Computed values

## Ti5Mo2C3N4 (Imm2), +3% biaxial strain in the (100) plane
DFT (PBEsol) results
maximum distance from C to its first-shell neighbors: 2.210 angstrom
strain component in the direction normal to (100): -1.792 %

## tetragonal Tm2Ni2Sn (P4/mbm)
DFT (PBE) results
ΔEf: -0.6 eV atom⁻¹

## alpha-elemental iron
MEAM (force field) results
isotropic shear modulus μ (Hill approximation): 86.21 GPa
isotropic Young's modulus in the Voigt–Reuss–Hill (VRH) scheme: 221.9 GPa
single-crystal elastic constant C11: 242.3 GPa
single-crystal elastic constant C12: 139.0 GPa
single-crystal elastic constant C44: 121.5 GPa
VRH Poisson's ratio: 0.287
experiment: shear modulus = 84 GPa (α, bcc), Young's modulus = 206 GPa (commercially pure), C11 = 226 GPa (α, 298 K), C12 = 135 GPa (α, single crystal, 298 K), C44 = 116 GPa (α, 298 K), Poisson's ratio = 0.29 (polycrystal, 295 K)

## CsCl-type cobalt monoaluminide
DFT-LDA results
single-crystal elastic constant C44: 157.3 GPa

## monoclinic K2GeBr6 (P2_1/c)
DFT (PBE) results
remark: doubtful
mh* (harmonic average over directions): 2.791 mₑ

## B2 MnPd (Pm-3m), +1% uniaxial strain along [001]
DFT (PBEsol) results
magnetization M: 0.0 Bohr magnetons per atom

## Ti2Ta2Ru5Ni (P4mm), -2.4% uniaxial strain along [100]
DFT (PBEsol) results
lattice parameter c: 14.88 angstrom
density ρ: 11.98 g/cc
⟨dNN⟩: 2.609 angstrom
shortest Ni–X distance (X in the first shell): 2.528 angstrom
maximum distance from Ni to its first-shell neighbors: 3.139 angstrom
⟨ε⊥⟩: 0.801 %

## tetragonal CaRu2P2 (I4/mmm), constrained to the CaFe2P2 lattice
DFT (PBEsol) results
⟨dNN⟩: 2.394 angstrom
Ru-site bond length averaged over the 4 nearest neighbours: 2.260 angstrom

## monoclinic AlB3N4 (C2/m), (001) plane strained biaxially by +0.5%
rVV10 results
maximum distance from N to its first-shell neighbors: 1.570 angstrom
strain component in the direction normal to (001): 0.066 %

## In8PAs7 (I-42m), +1.5% biaxial strain in the (110) plane, other dimensions held
GFN1-xTB (tight binding) results
energy relative to the unstrained structure: 4.472 meV per atom
mean in-plane stress σ∥ (positive = tensile): 1.677 GPa

## orthorhombic Ag2H2PCl (Amm2), under 12 GPa
PBE+D3(BJ) results
maximum distance from Ag to its first-shell neighbors: 2.675 angstrom
relative change in volume ΔV/V0: -19.41 %

## rhombohedral HgZnTe2 (R3m), (0001) plane strained biaxially by +1.2%
Stillinger-Weber (force field) results
remark: without LO-TO splitting
highest phonon wavenumber at q = 0 (without LO–TO splitting): 263 cm-1

## delta3-molybdenum mononitride
DFT (PBE) results
unit-cell parameter a: 5.743 angstrom
lattice parameter c: 5.659 angstrom
density ρ: 9.036 g/cc
⟨dNN⟩: 2.146 angstrom
shortest Mo–X distance (X in the first shell): 2.131 angstrom
maximum distance from Mo to its first-shell neighbors: 2.227 angstrom
experiment: a = 5.725, c = 5.608 Å (hexagonal, N superlattice); MoN (hexagonal): density = 9.18 g/cm³ (theoretical (full) density)

## monoclinic LiAgFeTe2 (C2/m), under 6 GPa
RPBE results
remark: not the ground state
DOS near EF (about ±0.2 eV): 0.755 states/eV per atom
spin polarisation of the electronic states near the Fermi level: -60.07 %
largest atomic spin magnetic moment: 2.656 μ_B

## orthorhombic KLaZr2O6 (Imm2)
HSE06@PBE results
calculated smallest direct gap: 5.739 eV

## zinc-blende mercury oxide
DFT (PBEsol) results
volume per atom: 18 Å³ per atom
experiment: HgO (Imm2): volume = 16.13 Å³/atom (diffraction)

## cubic LiTaRu2 (Fm-3m)
r2SCAN meta-GGA results
DOS near EF (about ±0.2 eV): 0.769 states/eV per atom
mean magnitude of the group velocity on the Fermi surface: 4.253 10⁵ m/s
isotropic shear modulus μ (Hill approximation): 69.46 GPa
isotropic Young's modulus in the Voigt–Reuss–Hill (VRH) scheme: 186.8 GPa
single-crystal elastic constant C11: 305.7 GPa
single-crystal elastic constant C12: 147.9 GPa

## trigonal tellurium, -3% strain applied along the [1-100] axis
PBEsol+D4 results
volume per atom: 30 Å³ per atom
experiment: unstrained Te (P3121): volume = 34.00 Å³/atom (diffraction)

## BaFCl (P4/nmm), on the lattice of PbFCl
DFT (PBE) results
remark: without LO-TO splitting
highest phonon wavenumber at q = 0 (without LO–TO splitting): 322 cm-1

## cubic yttrium trialuminide (Fm-3m)
SevenNet-0 (machine-learned potential) results
minimum optical phonon frequency ω_min at the Γ point (imaginary modes negative): 187.1 cm-1

## tetragonal PbZnSnSe4 (I-4), -2% strain applied along the [001] axis
PET-OMAD-S (machine-learned potential) results
volume per atom: 30 Å³ per atom

## Mg2HfZrO6 (P4/mmm)
HSE06 hybrid DFT results
calculated bandgap energy: 2.0 eV

## tetragonal Sc4GaN5 (I4/m)
MACE-MPA-0 (machine-learned potential) results
isotropic shear modulus μ (Hill approximation): 131.7 GPa
isotropic Young's modulus in the Voigt–Reuss–Hill (VRH) scheme: 322.6 GPa
single-crystal elastic constant C11: 355.7 GPa
single-crystal elastic constant C12: 118.8 GPa
single-crystal elastic constant C13: 114.3 GPa
single-crystal elastic constant C33: 353.6 GPa

## tetragonal Hf2SnSiO8 (I-4m2), +3% (001) biaxial strain, out-of-plane dimension fixed
SevenNet-l3i5 (machine-learned potential) results
energy relative to the unstrained structure: 26.17 meV per atom
mean in-plane stress σ∥ (positive = tensile): 10.57 GPa

## ZnCdSn2O6 (R3)
DFT (PBE) results
mh* (harmonic average over directions): 2.681 mₑ

## wurtzite aluminium phosphide (P6_3mc), ε = +3% along [11-20], all other strain components zero
DFT (PBEsol) results
energy relative to the unstrained structure: 8.378 meV per atom
σ (uniaxial, tension positive): 4.282 GPa

## molybdic oxide-II
rVV10 results
shortest Mo–X distance (X in the first shell): 1.692 angstrom
maximum distance from Mo to its first-shell neighbors: 1.959 angstrom

## trigonal HgZn3S2Se2 (P3m1)
vdW-DF2 results
ΔEf: -0.8 eV atom⁻¹

## MnB12CAs (Ima2)
DFT (PBE) results
ΔEf: 0.0 eV atom⁻¹

## trigonal ScCuTe2 (P3m1), +2% strain applied along the [11-20] axis
DFT (PBE) results
minimum optical phonon frequency ω_min at the Γ point (imaginary modes negative): 63.18 cm-1

## SnSiGe2 (P3m1)
GFN1-xTB (tight binding) results
volume per atom: 26 Å³ per atom

## Mn3Ge (Pm-3m)
r2SCAN meta-GGA results
remark: doubtful
ΔEf: -0.1 eV atom⁻¹